Computed values

orthorhombic ordered Ge0.5Si0.5O2 (C2221) by PBE → computed band gap 4.1 eV
InAlN2 (Pmn21), (010) surface, 5.9 Å film by PBE → computed band gap 0.0 eV; vs expt.: Al0.5In0.5N (alloy, wurtzite, P63mc): optical gap = 2.56 eV (film, sputtered on sapphire, degenerate n-type 10^20-10^21 cm-3, Burstein-Moss shifted)
rhombohedral KBiO3 (R-3c) by HSE06@PBE → computed band gap 0.5 eV; vs expt.: KBiO3 (phase not stated): band gap = 2.04 eV
monoclinic MoSeTe (Pm), 2D sheet, 1L nanosheet by PBE+D3(BJ) → computed band gap 1.3 eV
hexagonal WS2 (P63/mmc) by HSE06@PBE → computed band gap 1.3 eV; vs expt.: band gap = 1.3 eV (2H, bulk)
rhombohedral ordered InAl0.75Ga0.25O3 (R3) by HSE06 → computed band gap 3.8 eV
hexagonal BN (P-6m2), 2D sheet, 4 layers thick by HSE06 → computed band gap 5.6 eV; vs expt.: BN (P-6m2): optical gap = 5.83 eV (film, 1 layer, UV-vis absorption)
monoclinic GaAl5PAs5 (Pm) by GW (G0W0@PBE) → computed band gap 1.9 eV
GeSSe (P3m1), sheet, 2 layers by HSE06+D3(BJ) (remark: doubtful: the step to a band edge, which was taken from another method's bands, may not hold here) → computed band gap 0.6 eV
(110) chalcopyrite AgGaSe2 surface (I-42d), slab thickness = 6.3 Å by vdW-DF2 → computed band gap 1.5 eV; vs expt.: bulk AgGaSe2 (chalcopyrite, I-42d): band gap = 1.8 eV (298 K)
monoclinic Mo3S4SeTe (Cm) by HSEsol → computed band gap 1.3 eV
ordered CrCl1.5Br1.5, 2D sheet by HSE06 → computed band gap 3.4 eV